DFT results

Task: estimate the HISS result for the Ga_Sc (q = 0) defect in Sc6Ga2O (Fm-3m) (simulation box of 36 atoms).
Answer: DOS within ~0.4 eV of EF 0.746 states/eV per atom

Task: estimate the BEEF-vdW result for the (11-20) surface of TiNb2N3 (P-6m2) (8.7 Å film).
Answer: DOS within ~0.2 eV of EF 0.592 states/eV per atom

Task: estimate the BEEF-vdW result for the (110) facet of TiTaMoIr (F-43m) (6.6-Å-thick slab).
Answer: WF 4.75 eV

Q: What does r²SCAN give for B substituting for Si in Cu2ZnSiS4 (Pmn21) (1 in 4)?
A: The lattice constant a is 7.220 angstrom, the unit-cell parameter b is 6.377 angstrom, the c is 6.078 angstrom, the average nearest-neighbor distance at the 4-coordinate dopant site is 1.954 angstrom and the volumetric strain based on volume per atom is -2.366 %.

Q: What does r²SCAN give for the (110) surface of Rh2Sn (Pnma) (5.0 Å film)?
A: The mean nearest-neighbor separation is 2.610 angstrom, the z_max − z_min of the slab's atomic positions is 3.867 angstrom and the separation of the closest pair of atoms is 2.585 angstrom.

Task: estimate the PBEsol result for the Zn_Au defect in Ba2AuCu (Pmc21) (1-in-8 replacement).
Answer: DOS within ~0.4 eV of EF 0.675 states/eV per atom

Q: What does r²SCAN give for the Al_Co defect in L12-ordered CoPt3 (1-in-8 replacement) (remark: doubtful: it includes the strain energy of another functional's geometry)?
A: The substitution energy is -2.21 eV.

Q: What does HSE06+BSE give for RbCdSbBr2Cl4 (C2)?
A: The electron–hole binding energy of the lowest direct excitonic state is 1.011 eV, the optical gap (lowest bright exciton) is 3.135 eV and the refractive index at λ = 589 nm from the Bethe–Salpeter equation is 2.165.

Task: estimate the r2SCAN+rVV10 result for the (001) facet of NbNiAs (Pnma) (10.8-Å-thick slab).
Answer: DOS within ~0.2 eV of EF 0.531 states/eV per atom

Q: What does LDA give for the V_Sb (q = 0) defect (8-fold site) in KMg4Sb3 (P4/mmm) (32-atom supercell, referenced to the pure elements) (remark: doubtful: it includes the strain energy of another functional's geometry)?
A: The formation enthalpy is 2.73 eV.

Task: estimate the HSE12 result for the As_Ge defect in β-MoGe2 (1-in-18 replacement).
Answer: DOS within ~0.4 eV of EF 0.137 states/eV per atom

Q: What does r²SCAN give for the Ir_Ru defect in Ru2ZnO6 (P42/mnm) (1-in-8 replacement) (remark: doubtful)?
A: The substitution energy is 0.68 eV.

Task: estimate the r²SCAN result for the (10-10) surface of Co5Ni (P-62m) (7.4 Å film).
Answer: DOS within ~0.2 eV of EF 0.828 states/eV per atom and maximum site-projected spin moment 2.112 μ_B

Task: estimate the PET-OMat-S (machine-learned potential) result for the (001) facet of lacunar spinel V4GaS8 (F-43m) (9.5-Å-thick slab).
Answer: γ_surf 0.28 J m⁻²

Q: What does GAM give for TiTa4W5 (P4/mmm)?
A: The DOS within ~0.2 eV of EF is 0.946 states/eV per atom.

Task: estimate the HSE06 result for the (10-11) surface of Y3Co2 (P-3m1) (9.8 Å film).
Answer: WF 2.92 eV

Q: What does HSE06 give for a thin film exposing the (100) face of Au5Cu (thickness ~10 Å, Li replacing the outermost Au atoms)?
A: The calculated bandgap is 0.00 eV.

Q: What does HSE06 give for the V_Al (q = 0) defect in LaGa6Al (P4/mmm) (simulation box of 32 atoms)?
A: The DOS within ~0.4 eV of EF is 0.302 states/eV per atom.

Q: What does SevenNet-0 (machine-learned potential) give for the (100) facet of CaNiGe (P4/nmm) (8.3-Å-thick slab)?
A: The γ_surf is 0.73 J m⁻².

Q: What does HSE06 give for a neutral P vacancy (site 2 of 3) in In2NP (Cm) (36-atom cell)?
A: The calculated largest energy gap near the Fermi level is 0.373 eV and the calculated ε(lowest unoccupied) − ε(highest occupied) is 0.000 eV.

Task: estimate the r²SCAN result for the (001) facet of NaRuBi2O6 (P21/c) (16.0-Å-thick slab) (remark: not the ground state).
Answer: γ_surf 0.77 J m⁻²

Q: What does HSE06 give for Al6N5As (R3)?
A: The calculated largest energy gap near the Fermi level is 3.165 eV and the calculated ε(lowest unoccupied) − ε(highest occupied) is 3.165 eV.

Task: estimate the PET-OMat-S (machine-learned potential) result for HfTaSi2C4 (P3m1).
Answer: lowest optical phonon frequency at Γ (imaginary shown as negative) 47.56 cm-1

Task: estimate the r²SCAN result for a neutral Al-on-In antisite in InAl3P2Sb2 (Cmm2) (32-atom cell, from the pure elements).
Answer: formation enthalpy -0.39 eV

Task: estimate the r2SCAN+D3(BJ) result for the Se_S (q = 0) defect in HfTiS2Se2 (P2/m) (24-atom supercell, referenced to the pure elements).
Answer: formation enthalpy 0.41 eV

Q: What does PBEsol+D3(BJ) give for SnGe4C (I-4m2) (remark: doubtful: it includes the strain energy of another functional's geometry)?
A: The formation energy from the elements is 0.49 eV/atom.

Q: What does r2SCAN+D3(BJ) give for the P_S defect (next to 1 Zn) in Zn2In2S5 (R3m) (1-in-20 replacement)?
A: The substitution energy is 2.36 eV.

Task: estimate the LDA result for CaSb2F12 (C2) (remark: doubtful: it includes the strain energy of another functional's geometry).
Answer: formation energy from the elements -2.59 eV/atom

As measured, AuCu (P4/mmm) has a formation enthalpy of -18 kJ/mol (at 320 K, by liquid tin solution calorimetry).
Task: estimate the r2SCAN+SOC result for L10 AuCu (P4/mmm) (remark: doubtful: it includes the strain energy of another functional's geometry).
Answer: formation energy from the elements -0.07 eV/atom

Q: What does PBEsol give for a thin film exposing the (110) face of Ti2ZnGe3 (≈8-Å-thick layer with the outermost Ti substituted by Mn, indices in the ordered crystal's lattice basis)?
A: The magnetic moment per atom is 0.28 Bohr magnetons per atom.

Task: estimate the r2SCAN+D3(BJ)-ATM result for the Ag_Si defect in monoclinic Cu2SiS3 (Cc) (1-in-6 replacement).
Answer: substitution energy 2.21 eV

Task: estimate the MS-B86bl result for Sc2BiO2 (I4/mmm).
Answer: DOS within ~0.2 eV of EF 0.109 states/eV per atom